dititanium nitride in P-31m by DFT (LDA) => density of states within about 0.2 eV of the Fermi level 0.854 states/eV per atom
barium disilicide in P6/mmm, substitutional chromium on the silicon site (Cr(Si)), 1 in 24 by DFT-PBEsol => density of states within about 0.4 eV of the Fermi level 0.508 states/eV per atom, spin polarisation near the Fermi level -2.36 %, net spin moment of the cell 3.485 μB, largest spin moment on one atom 3.266 μB
ScPdAuAg in I-4m2, (100) face, 8.0 Å film by DFT-r2SCAN => work function 4.17 eV
AlB2-type hafnium diboride in P6/mmm, substitutional tellurium on the boron site (Te(B)), 1 in 16 by vdW-DF3-opt1 => density of states within about 0.4 eV of the Fermi level 0.272 states/eV per atom
In8PCAs6 in Amm2, middle pair by DFT-PBEsol => computed gap between filled and empty levels 0.000 eV
LaPdGaAl in R3m, (11-20) face, 4.2 Å film by DFT-r2SCAN => work function 3.75 eV
Zr6N2O in Pnnm by DFT-r2SCAN => lattice constant a 5.200 Å, lattice constant b 5.656 Å, lattice constant c 9.859 Å
Co3Ni2Si10 in I4/mmm by DFT-r2SCAN => lattice constant a 3.765 Å, lattice constant c 26.70 Å
Zn2STe in R3m, (11-20) surface, 8.1 Å film by WC => electron affinity 3.55 eV
KH8N3 in C222_1 by DFT-HSE06 => lattice constant a 7.129 Å, lattice constant b 9.953 Å, lattice constant c 6.691 Å [experiment: a = 6.839, b = 9.953, c = 6.59 Å (on the paper's own axes)]
Ca3PBr3 in Pm-3m, Cu substituting for Ca, 16.7% Cu by DFT-r2SCAN => net spin moment of the cell 1 μB, largest spin moment on one atom 0.259 μB
RuCoNi in I4mm by MACE-MPA-0 (machine-learned potential) => volume 12.0 Å³ per atom
Sc5SbTe4 in I4/m, (100) face, 9.2 Å film by DFT (LDA) => work function 3.63 eV
In4Al3P4As3 in Cm, substitutional sulfur on the arsenic site (S(As)) (site 2 of 3), 1 in 9 by SevenNet-0 (machine-learned potential) => substitution energy -0.66 eV
HfIrCuAl in F-43m by r2SCAN-L (remark: doubtful: it includes the strain energy of another functional's geometry) => formation energy -0.68 eV per atom
Zn2SnSe2S2 in P2 by PBEsol+D3 => median energy of the optical transitions 4.897 eV
Sr4PtPd5P6 in Immm, neutral vacancy on the palladium sublattice (V(Pd)) (site 3 of 3), 32-atom cell, from the pure elements by DFT-r2SCAN => formation energy 1.00 eV
Sr2CaWN4 in Pmn2_1, substitutional niobium on the tungsten site (Nb(W)), 1 in 4 by r2SCAN+D3(BJ) => net spin moment of the cell 0.990 μB, largest spin moment on one atom 0.345 μB
Ti5CuAl4 in P4/mmm, (101) face, 11.1 Å film by DFT (LDA) => work function 3.55 eV
SrV2P4O14 in P-1, Sb substituting for P (site 1 of 2), 1 in 8 by DFT-HSE06 (remark: doubtful: it includes the strain energy of another functional's geometry) => substitution energy 6.06 eV
FeCo2NiSe6 in R3 by DFT-HSE06 => density of states within about 0.4 eV of the Fermi level 0.301 states/eV per atom
SrPd4Al8 in C2/m, neutral vacancy on the aluminum sublattice (V(Al)) (10-fold site), 26-atom cell, from the pure elements by PET-OMAD-S (machine-learned potential) => formation energy 1.63 eV
Y3AgZn2 in P4/mmm, (101) face, 10.1 Å film by MS-B86bl => density of states within about 0.2 eV of the Fermi level 0.944 states/eV per atom
La6UO12 in R-3 by DD-RSH-CAM => computed widest gap near the Fermi level 5.171 eV, computed gap between filled and empty levels 5.171 eV
AuAlS2 in P2/c by DFT-PBEsol => mean electron effective mass 0.25 electron masses
Sr2SnI6 in C2/m, freestanding sheet, 1 layer by r2SCAN+rVV10 => mean electron effective mass 0.50 electron masses
Ag2ZnSiS4 in Pc, I substituting for S (site 4 of 4), 1 in 16 by DFT-HSE06 => lattice constant a 6.427 Å, lattice constant b 6.715 Å, lattice constant c 10.32 Å, mean distance from the doped site to its 4 nearest neighbours 2.869 Å, change in volume per atom 3.720 %
YScC3N6 in Cm by MACE-MPA-0 (machine-learned potential) => volume 12.2 Å³ per atom
SrCu in Pnma, neutral B interstitial, 32-atom cell by DFT-HSE06 => density of states within about 0.4 eV of the Fermi level 0.484 states/eV per atom
Y3IrPd2Al3 in P31m, substitutional gold on the palladium site (Au(Pd)), 1 in 6 by r2SCAN-L (remark: doubtful: the average over energy may be far from the value at the Fermi level itself, and can even change the other way) => density of states within about 0.4 eV of the Fermi level 0.694 states/eV per atom
Li2PdI6, Mg substituting for Li in a sheet, 1 in 8 by DFT-r2SCAN => work function 5.61 eV
Bi5SbS3Te6, neutral bismuth on the sulfur site (Bi(S)) (site 2 of 3) in a sheet, 30-atom cell, from the pure elements by DFT-PBEsol => formation energy 1.32 eV